Task: estimate the PET-MAD-S 1.6 (machine-learned potential) result for the (111) surface of L12 TiZn3 [Pm-3m] (4.5 Å film).
Answer: surface energy per unit area 1.47 J/m²

Task: estimate the DFT-HSE06 result for the (11-20) surface of InGa2SbAs2 [P3m1] (4.3 Å film).
Answer: electron affinity 3.54 eV

Q: What does PW91 give for the Ge₃SSeTe(010) surface [Cm, #8] (4.0 Å film)?
A: The electron affinity is 4.14 eV.

Task: estimate the PET-MAD-S 1.6 (machine-learned potential) result for half-Heusler lithium zinc phosphide.
Answer: compression modulus 67 GPa

Task: estimate the DFT-PBEsol result for In2AlP3 [I-4m2].
Answer: length of lattice vector a 4.055 Å, unit-cell edge length c 17.19 Å, crystal density 4.107 g/cc, average nearest-neighbor distance 2.460 Å and shortest interatomic distance 2.395 Å

Q: What does DFT-PBE give for a silicon atom occupying a nitrogen lattice site in LiH₂N [Fddd, #70] (12.5% Si)?
A: The net magnetic moment of the simulation cell (spin only) is 1 μB and the maximum local spin moment is 0.245 μB.

Task: estimate the PBE0@PBE result for the hexagonal zinc telluride(101̄0) surface [P6₃mc, #186] (3.7 Å film).
Answer: electron affinity 2.46 eV
When ZnTe (F-43m) is measured, the electron affinity is 3.5 eV (300 K).

Task: estimate the DFT-PBEsol result for Ga3Al3As2P4 [Cm].
Answer: average distance d_avg from As to the 4 nearest atoms 2.432 Å and average distance d_avg from P to the 4 nearest atoms 2.374 Å

Q: What does r²SCAN+rVV10 give for an isolated sheet of δ-gallium monoselenide (1 layer) (remark: doubtful: it includes the strain energy of another functional's geometry)?
A: The enthalpy of formation is -0.63 eV/atom.

Q: What does PBE0@PBE give for the (110) surface of silicon ditelluride (SiTe₂) [I4̄2d, #122] (6.7 Å film)?
A: The calculated lowest direct band-gap energy E_dir is 2.352 eV.

Q: What does DFT-PBE give for a neutral gallium vacancy defect (site 3 of 4) in ordered In₀.₂Ga₀.₈P₀.₆As₀.₄ [Cm, #8] (30-atom cell)?
A: The average outward displacement of the defect's nearest neighbors is -0.254 Å and the maximum atomic displacement in the host lattice is 0.283 Å.

Task: estimate the DFT (LDA) result for the (001) surface of Ta2NbC3 [Immm] (19.0 Å film) (remark: doubtful: it includes the strain energy of another functional's geometry).
Answer: surface energy per unit area 3.83 J/m²

Task: estimate the PBE+D3(BJ) result for 1T-hafnium(IV) sulfide.
Answer: length of lattice vector a 3.605 Å, unit-cell edge length c 5.746 Å, crystal density 6.229 g/cc, average nearest-neighbor distance 2.541 Å and average layer spacing d_avg 5.747 Å
In the lab, it shows a = 3.62, c = 5.82 Å (CdI2 type) and a density of 6.03 g/cm³.

Task: estimate the DFT-PBE result for the wurtzite indium mononitride(112̄0) surface (7.0 Å film).
Answer: ionization potential 5.26 eV

Task: estimate the DFT-PBEsol result for a neutral sulfur vacancy defect in a sheet of ordered AlSe₀.₅S₀.₅ (36-atom cell, from the pure elements).
Answer: formation energy 3.63 eV

Q: What does HSE06@PBE give for an isolated sheet of hafnium dioxide (HfO₂) [P3̄m1, #164] (2 layers)?
A: The calculated Eg is 6.55 eV.
As measured, bulk HfO2 (P21/c) has a band gap of 5.9 eV.

Task: estimate the r²SCAN+rVV10 result for NbWSSe₃ [Pm, #6] (remark: doubtful).
Answer: N(E) within ~0.4 eV of EF 0.427 states/eV per atom

Task: estimate the LAK result for an isolated sheet of SnPtS₂TeSe (remark: doubtful: it includes the strain energy of another functional's geometry).
Answer: alloy formation energy referenced to the corresponding SnPtS₂Se₂ and SnPtS₂Te₂ sheets -4.808 meV atom⁻¹

Task: estimate the DFT-PBE result for the PbSiO₄(100) surface [Pmn2₁, #31] (4.5 Å film).
Answer: work function φ 7.05 eV

Task: estimate the PBE+D3(BJ) result for the KSb₂(010) surface [C2/m, #12] (8.4 Å film).
Answer: calculated lowest direct band-gap energy E_dir 0.429 eV

Task: estimate the DFT (LDA) result for niobium(IV) selenide (NbSe₂) [P6₃/mmc, #194].
Answer: volume 20.0 Å³/atom
In experiments on it, the volume is 21.44 Å³/atom (diffraction).

Q: What does PET-OMAD-S (machine-learned potential) give for Al₃Ga₃Sb₂As₄ [P3m1, #156]?
A: The isotropic shear modulus μ (Hill approximation) is 33.25 GPa, the E_VRH is 83.89 GPa, the elastic constant C11 is 107.2 GPa, the elastic constant C12 is 35.95 GPa, the elastic constant C13 is 30.70 GPa and the elastic constant C33 is 118.9 GPa.

Task: estimate the HSE06@PBE result for a neutral Zn-on-Cd antisite in CdZn2S2Se [Imm2] (30-atom cell).
Answer: calculated widest band gap in the vicinity of the Fermi level 2.288 eV and calculated highest occupied to lowest unoccupied eigenvalue gap 2.288 eV

Task: estimate the PBE+D4 result for an isolated sheet of aluminium bromide (AlBr₃) [C2/m, #12] (3 layers).
Answer: ionization potential 6.90 eV

Q: What does DFT-PBEsol give for N substituting for C (site 4 of 5) in SiC [P3m1] (1 in 20)?
A: The length of lattice vector a is 3.076 Å, the unit-cell edge length c is 12.57 Å, the ⟨dNN⟩ (dopant site, 4-fold coordination) is 1.916 Å and the relative change in volume per atom is -0.540 %.

Q: What does DFT-PBE give for a zirconium atom occupying an yttrium lattice site in yttrium orthoniobate (YNbO₄) [P2/c, #13] (1 in 4)?
A: The net magnetic moment of the simulation cell (spin only) is 0.999 μB and the maximum local spin moment is 0.592 μB.

Task: estimate the rev-vdW-DF2 result for a sheet of BN [P-6m2] (3 layers).
Answer: calculated Eg 4.42 eV
When BN (P-6m2) is measured, the optical gap is 5.83 eV (film, 1 layer, UV-vis absorption).

Task: estimate the rVV10 result for the B1 zirconium(III) nitride(001) surface (13.8 Å film).
Answer: work function φ 2.60 eV
In the lab, ZrN (Fm-3m) shows a work function of 3.9 eV.

Task: estimate the SevenNet-0 (machine-learned potential) result for the (11-20) surface of hexagonal MnNiGe [P63/mmc] (4.1 Å film).
Answer: surface energy per unit area 1.25 J/m²

Q: What does DFT-PBE give for the (001) surface of magnesium metagermanate (MgGeO₃) [C2/m, #12] (22.9 Å film)?
A: The average nearest-neighbor distance is 1.815 Å, the geometric slab thickness excluding atomic radii is 21.82 Å and the shortest interatomic distance is 1.717 Å.

Q: What does PBE+D3(BJ) give for elemental sulfur (S) [C2, #5]?
A: The volume is 23.8 Å³/atom.
In the lab, S (Fddd) shows a volume of 25.76 Å³/atom (298 K, diffraction).

Q: What does PBEsol+D3(BJ) give for an isolated sheet of copper dibromide (CuBr₂) [C2/m, #12] (4 layers)?
A: The calculated Eg is 0.00 eV.